Simulation summary

compound	symmetry	method	remark	result	lab value
monoclinic CdZn$_2$O$_3$	Cc, monoclinic	hybrid DFT (HSE06)	-	computed minimum direct energy gap 1.72 eV; computed E$_g$^SOC 1.72 eV	-
RbCrF4	P4/mbm	r2SCAN+U	-	computed minimum direct energy gap 3.24 eV	-
monoclinic CuVO$_3$	C2/c, monoclinic	r2SCAN+U	-	computed minimum direct energy gap 1.17 eV	-
monoclinic Ag$_2$SnSe$_3$	Cc, monoclinic	hybrid DFT (HSE06)	-	computed minimum direct energy gap 0.71 eV; computed E$_g$^SOC 0.66 eV	Ag2SnSe3 (phase not stated): band gap 0.81 eV (293 K, photoelectric measurements)
rock-salt MgSe	Fm-3m	r2SCANh	-	computed minimum direct energy gap 3.97 eV; computed E$_g$^SOC 2.86 eV; ρ$_{calc}$ 4.20 g cm⁻³; energy relative to competing phases 11 meV atom⁻¹	density 4.21 g/cm³ (rock salt); MgSe (zinc blende, F-43m): band gap 4.05 eV (300 K); MgSe (zincblende, F-43m): band gap 4.0 eV
monoclinic Tl$_4$ThTe$_4$	C2/m, monoclinic	hybrid DFT (HSE06)	-	computed minimum direct energy gap 1.78 eV; computed E$_g$^SOC 1.42 eV	-
orthorhombic ScSbTe$_3$	Pnma, orthorhombic	hybrid DFT (HSE06)	-	computed minimum direct energy gap 1.18 eV; computed E$_g$^SOC 0.95 eV	-
orthorhombic AIS	-	hybrid DFT (HSE06)	-	computed minimum direct energy gap 1.66 eV; ρ$_{calc}$ 4.79 g cm⁻³; energy relative to competing phases -63 meV atom⁻¹	band gap 1.94 eV (powder, diffuse reflectance); AgInS2 (chalcopyrite, I-42d): density 5 g/cm³ (X-ray)
Cu2SnSeS2	Cmc21	hybrid DFT (HSE06)	-	computed minimum direct energy gap 0.61 eV	-
orthorhombic BaCaSi	Pnma, orthorhombic	hybrid DFT (HSE06)	-	computed minimum direct energy gap 0.66 eV; computed E$_g$^SOC 0.66 eV	-
rhombohedral ZnInAsTe	R3m, rhombohedral	r2SCANh	-	computed minimum direct energy gap 1.08 eV; computed E$_g$^SOC 0.88 eV; ρ$_{calc}$ 5.59 g cm⁻³; energy relative to competing phases 12 meV atom⁻¹	-
alpha-Sr3(PO4)2	R-3m	hybrid DFT (HSE06)	-	computed minimum direct energy gap 7.71 eV	-
α-calcium zinc phosphate	-	hybrid DFT (HSE06)	-	computed minimum direct energy gap 5.87 eV; ρ$_{calc}$ 3.56 g cm⁻³; energy relative to competing phases -16 meV atom⁻¹	-
In6WO12	R-3	hybrid DFT (HSE06)	-	computed minimum direct energy gap 3.77 eV; computed E$_g$^SOC 3.76 eV	-
trigonal Rb$_3$ScV$_2$O$_8$	P-3m1, trigonal	hybrid DFT (HSE06)	-	computed minimum direct energy gap 4.83 eV	-
triclinic silver(II) hexafluoroantimonate	P-1, triclinic	hybrid DFT (HSE06)	-	computed minimum direct energy gap 3.06 eV	-
monoclinic Cu$_2$CdSnTe$_2$S$_2$	C2, monoclinic	hybrid DFT (HSE06)	-	computed minimum direct energy gap 0.91 eV	-
trigonal GaGeO$_3$	P-31m, trigonal	hybrid DFT (HSE06)	-	computed minimum direct energy gap 3.97 eV	-
RbCu2TaTe4	Ama2	hybrid DFT (HSE06)	-	computed minimum direct energy gap 1.79 eV; computed E$_g$^SOC 1.71 eV	-
monoclinic Tl$_3$ScSe$_3$	P2$_1$/m, monoclinic	hybrid DFT (HSE06)	-	computed minimum direct energy gap 1.83 eV; computed E$_g$^SOC 0.94 eV	-
elpasolite Cs$_2$NaMoCl$_6$	-	r2SCAN+U+rVV10	-	computed minimum direct energy gap 3.50 eV; computed E$_g$^SOC 3.50 eV	-
monoclinic Rb$_3$SmF$_6$	P2$_1$/c, monoclinic	hybrid DFT (HSE06)	4f levels left out	computed minimum direct energy gap 8.34 eV	-
monoclinic ordered ZnSn$_{0.5}$Ge$_{0.5}$N$_2$	Pc, monoclinic	hybrid DFT (HSE06)	-	computed minimum direct energy gap 2.19 eV; computed E$_g$^SOC 2.19 eV	-
rhombohedral CaSi(BO$_3$)$_2$	R-3, rhombohedral	hybrid DFT (HSE06)	-	computed minimum direct energy gap 8.02 eV; ρ$_{calc}$ 3.27 g cm⁻³; energy relative to competing phases 82 meV atom⁻¹	-
orthorhombic barium zinc oxide	Cmcm, orthorhombic	hybrid DFT (HSE06)	-	computed minimum direct energy gap 3.86 eV; computed E$_g$^SOC 3.86 eV	-
rhombohedral sodium niobium oxide	R3c, rhombohedral	hybrid DFT (HSE06)	-	computed minimum direct energy gap 4.30 eV; computed E$_g$^SOC 4.27 eV	NaNbO3 (Pbcm): smallest direct gap 4.45 eV (295 K, spectroscopic ellipsometry); NaNbO3 (orthorhombic perovskite, Pbcm): band gap 3.45 eV
trigonal Bi$_2$Mg$_2$Te$_5$	P-3m1, trigonal	hybrid DFT (HSE06)	-	computed minimum direct energy gap 1.15 eV	-
tetradymite (Bi$_2$Te$_2$S)	-	hybrid DFT (HSE06)	-	computed minimum direct energy gap 0.78 eV; computed E$_g$^SOC 0.17 eV	band gap 0.22 eV (polycrystal, from the Seebeck coefficient against temperature)
rhombohedral calcium hexafluoroplatinate(IV)	R-3, rhombohedral	r2SCAN0	-	computed minimum direct energy gap 6.32 eV; ρ$_{calc}$ 4.86 g cm⁻³; energy relative to competing phases -115 meV atom⁻¹	density 4.86 g/cm³ (LiSbF6 type, powder)
tetragonal CuMg$_2$GaS$_4$	I-42m, tetragonal	hybrid DFT (HSE06)	-	computed minimum direct energy gap 3.00 eV	-
xenotime-type scandium orthoarsenate	-	hybrid DFT (HSE06)	-	computed minimum direct energy gap 6.09 eV; computed E$_g$^SOC 6.09 eV; ρ$_{calc}$ 4.42 g cm⁻³; energy relative to competing phases -114 meV atom⁻¹	-
monoclinic Tl$_2$PbZrSe$_4$	C2/c, monoclinic	hybrid DFT (HSE06)	-	computed minimum direct energy gap 1.81 eV; computed E$_g$^SOC 0.88 eV	-